HSE06 gives Cu substituting for Mg (site 1 of 2) in clinopyroxene MgGeO3 (C2/c) (1 in 8) a calculated largest energy gap near the Fermi level of 3.667 eV, a calculated gap between the highest occupied and lowest unoccupied levels of 3.667 eV, a total spin moment per cell of 1 μ_B and a largest atomic spin magnetic moment of 0.802 μ_B. As measured, undoped MgGeO3 (Pbca) has an optical gap of 5.68 eV (polycrystal, 295 K, diffuse reflectance).
revPBE0 predicts that a neutral Al vacancy (site 1 of 2) in MgAl4O7 (C2/c) (48-atom cell) has a calculated largest energy gap near the Fermi level of 3.267 eV, a calculated gap between the highest occupied and lowest unoccupied levels of 3.010 eV, a total spin moment per cell of 3 μ_B and a largest atomic spin magnetic moment of 0.809 μ_B.
HSE06 predicts that RbLiO (Pnma) has a calculated largest energy gap near the Fermi level of 3.805 eV and a calculated gap between the highest occupied and lowest unoccupied levels of 3.805 eV.
DD-RSH-CAM gives spinel Mg<sub>2</sub>GeO<sub>4</sub> a calculated largest energy gap near the Fermi level of 7.366 eV and a calculated gap between the highest occupied and lowest unoccupied levels of 7.366 eV. In the lab, Mg2GeO4 (spinel, Fd-3m) shows an optical gap of 5.1 eV (film, spectroscopic ellipsometry).
HSE06 gives Ga substituting for Zn (site 1 of 2) in beta-ZnP2 (P21/c) (1 in 8) a calculated largest energy gap near the Fermi level of 1.307 eV and a calculated gap between the highest occupied and lowest unoccupied levels of 0.000 eV. In experiments on undoped ZnP2 (P21/c), the band gap is 1.6 eV (a direct gap, at an unstated temperature, from exciton absorption spectra).
r²SCAN+D3(BJ) gives a Ta atom occupying an In lattice site (Ta<sub>In</sub>) in CdIn<sub>2</sub>O<sub>4</sub> (I4<sub>1</sub>/amd) (1 in 8) a calculated largest energy gap near the Fermi level of 1.498 eV and a calculated gap between the highest occupied and lowest unoccupied levels of 0.000 eV.
HISS gives the neutral Ti vacancy (V<sub>Ti</sub>) (next to 1 F and 5 O) in Pb<sub>2</sub>Ti<sub>4</sub>O<sub>9</sub>F<sub>2</sub> (C2/m) (34-atom cell) (remark: doubtful) a calculated largest energy gap near the Fermi level of 1.227 eV. In the lab, undoped Pb2Ti4O9F2 (C2/m) shows a band gap of 3.0 eV (powder, UV-visible diffuse reflectance).
WC gives Ga substituting for Cu in stannite Cu2ZnGeS4 (I-42m) (1 in 10) a calculated largest energy gap near the Fermi level of 0.204 eV and a calculated gap between the highest occupied and lowest unoccupied levels of 0.000 eV. When undoped Cu2ZnGeS4 (stannite, I-42m) is measured, the band gap is 2.25 eV (300 K, direct).
DD-r²SCANH gives alpha-Ga<sub>2</sub>O<sub>3</sub> a calculated largest energy gap near the Fermi level of 5.854 eV and a calculated gap between the highest occupied and lowest unoccupied levels of 5.854 eV. Measurements on it find a band gap of 5.1 eV (α, corundum).
r²SCANh gives a Si atom occupying a N lattice site (Si<sub>N</sub>) in In<sub>6</sub>NP<sub>5</sub> (P3m1) (1 in 4) (remark: doubtful) a calculated largest energy gap near the Fermi level of 0.268 eV, a calculated gap between the highest occupied and lowest unoccupied levels of 0.268 eV and a total spin moment per cell of 1 μ_B.
HSE06 predicts that BaTi<sub>5</sub>O<sub>11</sub> (P2<sub>1</sub>/c) has a calculated largest energy gap near the Fermi level of 4.377 eV and a calculated gap between the highest occupied and lowest unoccupied levels of 4.377 eV.
HSE06 gives Ba3SeO6 (R-3) a calculated largest energy gap near the Fermi level of 4.638 eV and a calculated gap between the highest occupied and lowest unoccupied levels of 4.638 eV.